Calculated properties

* AuIn (P3m1): PBE electronic DOS in a window of about ±0.4 eV centered on the Fermi energy 0.344 states/eV per atom
* tetragonal YC2 (I4/mmm), +3% biaxial strain in the (100) plane: LDA theoretical band gap 0.00 eV [measured: unstrained YC2 (CaC2 type (C11a), body-centred tetragonal, I4/mmm): band gap 0 eV (a metal, no gap)]
* GaSb-I: HSE06 theoretical min. direct gap 0.721 eV [measured: band gap 0.68 eV (300 K)]
* MgZnGe2O6 (R3), on the lattice of MgZnSn2O6: PBEsol hole effective mass (harmonic mean over directions) 2.015 m₀, Voigt–Reuss–Hill shear modulus 30.98 GPa, E$_{VRH}$ 66.63 GPa, elastic constant C$_{11}$ 191.1 GPa, elastic constant C$_{12}$ 67.92 GPa
* Na$_{2}$GeO$_{3}$ (Cmc2$_{1}$, no. 36), biaxial ε$_{∥}$ = +2.25%, (001) plane: r²SCAN+D3(BJ) hole effective mass (harmonic mean over directions) 3.346 m₀
* ordered W$_{0.75}$Mo$_{0.25}$S$_{2}$ (P$\bar{6}$m2, no. 187): PBE+D3(BJ) theoretical band gap 0.81 eV [measured: W0.75Mo0.25S2 (alloy, P63/mmc): optical gap 1.9 eV (1 layer, reflectance contrast at room temperature)]
* cubic CaTiO3 (Pm-3m): PBE (remark: without LO-TO splitting) ω$_{max}$(Γ) 559 cm-1
* Te (Pmma): r²SCAN+rVV10 volume per atom 32.2 Å³/atom [measured: Te (P3121): volume 33.99 Å³/atom (diffraction)]